Simulation summary

1T-zirconium(IV) sulfide (space group P$\bar{3}$m1) by RPBE (remark: it relaxed far from the starting structure) => ΔH$_{f}$ -1.5 eV atom⁻¹ [experimental value: formation enthalpy = -1.956 eV/atom (298 K)]
smithsonite (ZnCO3) (space group R-3c) by LAK => ΔH$_{f}$ -1.6 eV atom⁻¹ [experimental value: formation enthalpy = -812.5 kJ/mol, or -1.6843 eV/atom (smithsonite, 298.15 K)]
beryllium aluminium silicate (space group P6/mcc) by r²SCAN+rVV10 => ΔH$_{f}$ -3.1 eV atom⁻¹ [experimental value: formation enthalpy = -9007 kJ/mol (beryl, 298 K)]
rock-salt lanthanum monophosphide (space group Fm$\bar{3}$m) by PBE => ΔH$_{f}$ -1.6 eV atom⁻¹ [experimental value: formation enthalpy = -72.2 kcal/mol (NaCl type)]
CsErZnTe$_{3}$ (space group Cmcm) by HSE06 => ΔH$_{f}$ -1.3 eV atom⁻¹
alpha-SnS (space group Pnma) by PBE0 => ΔH$_{f}$ -0.4 eV atom⁻¹ [experimental value: formation enthalpy = -100 kJ/mol (298 K)]
bismuth tetrathiophosphate (space group Ibca) by BEEF-vdW => ΔH$_{f}$ -0.3 eV atom⁻¹
cubic calcium titanium oxide (space group Pm$\bar{3}$m) by revPBE => ΔH$_{f}$ -2.9 eV atom⁻¹ [experimental value: CaTiO3 (Pnma): formation enthalpy = -1660.6 kJ/mol (298 K)]
potassium tantalum oxide (space group Pm$\bar{3}$m) by revTPSS => ΔH$_{f}$ -2.7 eV atom⁻¹ [experimental value: formation enthalpy = -1408 kJ/mol (perovskite, powder, calorimetry)]
C40 chromium disilicide by revPBE => ΔH$_{f}$ -0.3 eV atom⁻¹ [experimental value: formation enthalpy = -77.3 kJ/mol (298 K)]
BaSnS2 (space group P21/c) by HSEsol => ΔH$_{f}$ -1.4 eV atom⁻¹
CsLu$_{7}$S$_{11}$ (space group Cmce) by optB86b-vdW => ΔH$_{f}$ -2.1 eV atom⁻¹
spinel tin(IV) nitride (space group Fd$\bar{3}$m) by AM05 => ΔH$_{f}$ 0.2 eV atom⁻¹
Ag$_{2}$In$_{2}$GeSe$_{6}$ (space group Cc) by PBE => ΔH$_{f}$ -0.4 eV atom⁻¹
beta-lithium gallium oxide by HSEsol => ΔH$_{f}$ -2.2 eV atom⁻¹
KSb$_{5}$S$_{8}$ (space group Pc) by r²SCAN+D4 => ΔH$_{f}$ -0.5 eV atom⁻¹